DFT-r2SCAN run on AlCu₂BS₄ (I4̄, tetragonal) finished: LTC in the direction of easiest heat flow at room temperature from the phonon Boltzmann equation at the r2SCAN level = 8.01 W/mK
DFT-r2SCAN run on AlBiTeO₆ (P312, trigonal) finished: LTC in the direction of easiest heat flow at room temperature from the phonon Boltzmann equation at the r2SCAN level = 7.34 W/mK
DFT-r2SCAN run on K₂GeSi₆O₁₅ (P1̄, triclinic), temperature: 300 finished: LTC in the direction of easiest heat flow at room temperature from the phonon Boltzmann equation at the r2SCAN level = 2.56 W/mK, isotope-pure κph at room temperature, averaged over directions (BTE, r2SCAN) = 2.21 W/mK, proportion of heat-carrying phonon scattering due to four-phonon interactions in an r2SCAN BTE calculation at room temperature = 17.0 %, MFP below which phonons contribute 50% of κ_lat at room temperature (r²SCAN, BTE) = 2.5 nm, κ_lat along the a axis at room temperature from the phonon Boltzmann equation in r2SCAN = 2.51 W/mK, κL along b at room temperature (r2SCAN, phonon BTE) = 2.06 W/mK
DFT-r2SCAN run on chalcopyrite MgSiP₂, temperature: 300 finished: LTC in the direction of easiest heat flow at room temperature from the phonon Boltzmann equation at the r2SCAN level = 26.61 W/mK, isotope-pure κph at room temperature, averaged over directions (BTE, r2SCAN) = 27.04 W/mK, proportion of heat-carrying phonon scattering due to four-phonon interactions in an r2SCAN BTE calculation at room temperature = 6.5 %, MFP below which phonons contribute 50% of κ_lat at room temperature (r²SCAN, BTE) = 202.4 nm, κ_lat along the a axis at room temperature from the phonon Boltzmann equation in r2SCAN = 26.61 W/mK, κL along b at room temperature (r2SCAN, phonon BTE) = 26.61 W/mK
r²SCAN+rVV10 run on chalcopyrite InCuTe₂, temperature: 300 finished: LTC in the direction of easiest heat flow at room temperature from the phonon Boltzmann equation at the r2SCAN level = 8.19 W/mK, isotope-pure κph at room temperature, averaged over directions (BTE, r2SCAN) = 8.23 W/mK, proportion of heat-carrying phonon scattering due to four-phonon interactions in an r2SCAN BTE calculation at room temperature = 18.7 %, MFP below which phonons contribute 50% of κ_lat at room temperature (r²SCAN, BTE) = 139.1 nm, κ_lat along the a axis at room temperature from the phonon Boltzmann equation in r2SCAN = 8.19 W/mK, κL along b at room temperature (r2SCAN, phonon BTE) = 8.19 W/mK [experiment: thermal conductivity 4.8 W/(m K) (300 K, less the electrons' part)]
DFT-r2SCAN run on SnBeP₂ (I4̄2d, tetragonal) finished: LTC in the direction of easiest heat flow at room temperature from the phonon Boltzmann equation at the r2SCAN level = 36.96 W/mK
r²SCAN+rVV10 run on SnZrO₄ (Cmmm, orthorhombic) finished: LTC in the direction of easiest heat flow at room temperature from the phonon Boltzmann equation at the r2SCAN level = 40.00 W/mK, isotope effect P = κ_pure/κ_nat − 1 on the lattice thermal conductivity at room temperature in vdW-corrected r2SCAN = 2.91 %
r²SCAN+rVV10 run on AlGe2Sb (I-42d) finished: LTC in the direction of easiest heat flow at room temperature from the phonon Boltzmann equation at the r2SCAN level = 20.11 W/mK
DFT-r2SCAN run on GaCuTeSe (I2₁2₁2₁, orthorhombic), temperature: 300 finished: LTC in the direction of easiest heat flow at room temperature from the phonon Boltzmann equation at the r2SCAN level = 7.00 W/mK, isotope-pure κph at room temperature, averaged over directions (BTE, r2SCAN) = 6.69 W/mK, proportion of heat-carrying phonon scattering due to four-phonon interactions in an r2SCAN BTE calculation at room temperature = 12.4 %, MFP below which phonons contribute 50% of κ_lat at room temperature (r²SCAN, BTE) = 143.2 nm, κ_lat along the a axis at room temperature from the phonon Boltzmann equation in r2SCAN = 6.40 W/mK, κL along b at room temperature (r2SCAN, phonon BTE) = 6.46 W/mK
DFT-r2SCAN run on zinc-blende AlAs (F-43m) finished: LTC in the direction of easiest heat flow at room temperature from the phonon Boltzmann equation at the r2SCAN level = 101.93 W/mK
DFT-r2SCAN run on SnSi₂O₆ (C2/c, monoclinic) finished: LTC in the direction of easiest heat flow at room temperature from the phonon Boltzmann equation at the r2SCAN level = 16.31 W/mK, κL(isotopically pure)/κL(natural) − 1 (r2SCAN, 300 K) = 1.1 %
r²SCAN+rVV10 run on Ga₂BiTe₄ (P4/nnc, tetragonal) finished: LTC in the direction of easiest heat flow at room temperature from the phonon Boltzmann equation at the r2SCAN level = 2.58 W/mK
DFT-r2SCAN run on TiSrN₂ (P4/nmm, tetragonal) finished: LTC in the direction of easiest heat flow at room temperature from the phonon Boltzmann equation at the r2SCAN level = 11.33 W/mK
DFT-r2SCAN run on Ag₂Sr₅O₈ (Immm, orthorhombic), temperature: 300 finished: LTC in the direction of easiest heat flow at room temperature from the phonon Boltzmann equation at the r2SCAN level = 5.35 W/mK, isotope-pure κph at room temperature, averaged over directions (BTE, r2SCAN) = 3.32 W/mK, proportion of heat-carrying phonon scattering due to four-phonon interactions in an r2SCAN BTE calculation at room temperature = 17.3 %, MFP below which phonons contribute 50% of κ_lat at room temperature (r²SCAN, BTE) = 8.3 nm, κ_lat along the a axis at room temperature from the phonon Boltzmann equation in r2SCAN = 5.35 W/mK, κL along b at room temperature (r2SCAN, phonon BTE) = 2.76 W/mK
r²SCAN+rVV10 run on Ga₄HgAs₄Se (Imm2, orthorhombic), temperature: 300 finished: LTC in the direction of easiest heat flow at room temperature from the phonon Boltzmann equation at the r2SCAN level = 6.68 W/mK, isotope-pure κph at room temperature, averaged over directions (BTE, r2SCAN) = 4.66 W/mK, proportion of heat-carrying phonon scattering due to four-phonon interactions in an r2SCAN BTE calculation at room temperature = 17.8 %, MFP below which phonons contribute 50% of κ_lat at room temperature (r²SCAN, BTE) = 30.1 nm, κ_lat along the a axis at room temperature from the phonon Boltzmann equation in r2SCAN = 6.68 W/mK, κL along b at room temperature (r2SCAN, phonon BTE) = 2.60 W/mK
r²SCAN+rVV10 run on CuLi₂Sb (F4̄3m, cubic) finished: LTC in the direction of easiest heat flow at room temperature from the phonon Boltzmann equation at the r2SCAN level = 4.44 W/mK
DFT-r2SCAN run on Hf₃Lu₄O₁₂ (P1̄, triclinic) finished: LTC in the direction of easiest heat flow at room temperature from the phonon Boltzmann equation at the r2SCAN level = 3.76 W/mK
DFT-r2SCAN run on Zn3SeS2 (Cc) finished: LTC in the direction of easiest heat flow at room temperature from the phonon Boltzmann equation at the r2SCAN level = 19.31 W/mK, κL(isotopically pure)/κL(natural) − 1 (r2SCAN, 300 K) = 5.06 %
DFT-r2SCAN run on BaLi₂SiTe₄ (I4̄2m, tetragonal) finished: LTC in the direction of easiest heat flow at room temperature from the phonon Boltzmann equation at the r2SCAN level = 2.10 W/mK
DFT-r2SCAN run on LaGe (Cmcm, orthorhombic), temperature: 300 (remark: without scattering by electrons or spins; metallic, and in good metals electrons carry most of the heat; the lattice part leaves out scattering by electrons, so may be too high) finished: LTC in the direction of easiest heat flow at room temperature from the phonon Boltzmann equation at the r2SCAN level = 6.76 W/mK, isotope-pure κph at room temperature, averaged over directions (BTE, r2SCAN) = 5.81 W/mK, κ_lat along the a axis at room temperature from the phonon Boltzmann equation in r2SCAN = 6.76 W/mK, κL along b at room temperature (r2SCAN, phonon BTE) = 3.96 W/mK, r2SCAN BTE lattice thermal conductivity along c at room temperature = 6.05 W/mK
DFT-r2SCAN run on GaInZnO₄ (R3m, rhombohedral) finished: LTC in the direction of easiest heat flow at room temperature from the phonon Boltzmann equation at the r2SCAN level = 25.31 W/mK
DFT-r2SCAN run on karrooite (Ti₂MgO₅) (Cmcm, orthorhombic) finished: LTC in the direction of easiest heat flow at room temperature from the phonon Boltzmann equation at the r2SCAN level = 10.86 W/mK
r²SCAN+rVV10 run on Ge₂Te₃ (C2/m, monoclinic), temperature: 300, grain: 20 finished: LTC in the direction of easiest heat flow at room temperature from the phonon Boltzmann equation at the r2SCAN level = 0.69 W/mK, isotope-pure κph at room temperature, averaged over directions (BTE, r2SCAN) = 0.57 W/mK, proportion of heat-carrying phonon scattering due to four-phonon interactions in an r2SCAN BTE calculation at room temperature = 26.1 %, MFP below which phonons contribute 50% of κ_lat at room temperature (r²SCAN, BTE) = 3.9 nm, κ_lat along the a axis at room temperature from the phonon Boltzmann equation in r2SCAN = 0.63 W/mK, κL along b at room temperature (r2SCAN, phonon BTE) = 0.69 W/mK
DFT-r2SCAN run on La₂SrTe₄ (I4̄2d, tetragonal) finished: LTC in the direction of easiest heat flow at room temperature from the phonon Boltzmann equation at the r2SCAN level = 1.05 W/mK